OFR2 run on TaRuCu2 (I4/mmm) finished: DOS near EF (about ±0.4 eV) = 0.379 states/eV per atom
DFT (r2SCAN) run on Ta4Mo3Ir (Pmmm), neutral Ir vacancy, 32-site supercell finished: DOS near EF (about ±0.4 eV) = 0.577 states/eV per atom
r2SCAN+SOC run on Nb3Pd2Al3 (P-62m) finished: DOS near EF (about ±0.4 eV) = 0.554 states/eV per atom
hybrid DFT (HSE06) run on FeB (Cmcm) finished: DOS near EF (about ±0.4 eV) = 0.289 states/eV per atom, spin polarization near EF = -9.42 %, largest local spin magnetic moment μ_spin = 2.895 μB; vs experiment: FeB (Pnma): ordered moment = 1.1 μB (for Fe, 4 K, magnetisation)
r2SCAN+D3(BJ) run on ordered SnS1.75Te0.25 (Pm), neutral Sn vacancy (site 4 of 4), 24-site supercell finished: DOS near EF (about ±0.4 eV) = 0.049 states/eV per atom
hybrid DFT (HSE06) run on Hf3Ti2C5 (Immm), neutral Hf vacancy (site 2 of 2), 30-atom cell finished: DOS near EF (about ±0.4 eV) = 0.207 states/eV per atom
DFT (LDA) run on CaNi3Cu2 (Cmmm) finished: DOS near EF (about ±0.4 eV) = 1.011 states/eV per atom
DFT-PBEsol run on CaY8 (I4/mmm) finished: DOS near EF (about ±0.4 eV) = 1.558 states/eV per atom
DFT-PBEsol run on Mg6Bi2N (Fm-3m), neutral Mg vacancy, 36-site supercell finished: DOS near EF (about ±0.4 eV) = 0.187 states/eV per atom
r2SCAN+rVV10 run on Hf2Pt2Se3Te5 (Cm), Sb-for-Te substitution (site 4 of 5), 20% Sb substitution finished: DOS near EF (about ±0.4 eV) = 0.231 states/eV per atom
DFT (r2SCAN) run on Sn5Ge7 (P3) finished: DOS near EF (about ±0.4 eV) = 0.079 states/eV per atom
DFT-PBEsol run on MnBiS2 (C2/m) finished: DOS near EF (about ±0.4 eV) = 0.580 states/eV per atom, spin polarization near EF = -49.64 %, Hill-averaged shear modulus GH = 18.87 GPa, Young's modulus E in the Hill approximation = 52.65 GPa, largest local spin magnetic moment μ_spin = 2.059 μB, ν_VRH = 0.395